Calculated properties

According to r²SCAN, LuCuO₂ in P4₂/mmc, no. 131 has a mean atomic volume of 19 Å³ per atom.

According to HSE06, La₃BiO₇ in Cmcm, no. 63 has a mean atomic volume of 16 Å³ per atom.

At the r2SCAN+U level, Tl₂PbVO₄ in P2₁/m, no. 11 shows a mean atomic volume of 22 Å³ per atom.

At the HSE06 level, CdIn₂GeP₄ in I4̄2m, no. 121 shows a mean atomic volume of 24 Å³ per atom.

According to r²SCAN, Ba₂CaO₃ in P3̄m1, no. 164 has a mean atomic volume of 19 Å³ per atom.

According to r²SCAN, TaO(AsO4) in Cc has a mean atomic volume of 14 Å³ per atom.

At the HSE06+D3 level, Na₂SrMg₂Ge₂ in R3̄m, no. 166 shows a mean atomic volume of 23 Å³ per atom.

According to HSE06+D3, WSeS in P6̄m2, no. 187 has a mean atomic volume of 18 Å³ per atom.

At the r2SCAN+U level, KMnVO₄ in R3̄, no. 148 shows a mean atomic volume of 16 Å³ per atom. Measurements on KMnVO4 (P21/c) find a volume of 14.10 Å³/atom (293 K, diffraction).

At the r2SCAN+rVV10 level, MgBeH₄ in I4₁/amd, no. 141 shows a mean atomic volume of 8 Å³ per atom.

According to HSE06, Ag₂MgGeTe₄ in I4̄2m, no. 121 has a mean atomic volume of 32 Å³ per atom.

According to r2SCANh, ZnMo3Se4 in P1 has a mean atomic volume of 20 Å³ per atom.

At the r2SCAN+rVV10 level, Cd₃ZnGe₂Te₄Se₂ in R3m, no. 160 shows a mean atomic volume of 29 Å³ per atom.

According to r2SCAN+U, V₂Mo₃O₁₄ in C2, no. 5 has a mean atomic volume of 13 Å³ per atom.

According to r²SCAN, Al₃BC in P6₃cm, no. 185 has a mean atomic volume of 12 Å³ per atom.

At the r²SCAN level, Li2CuBi in F-43m shows a mean atomic volume of 17 Å³ per atom.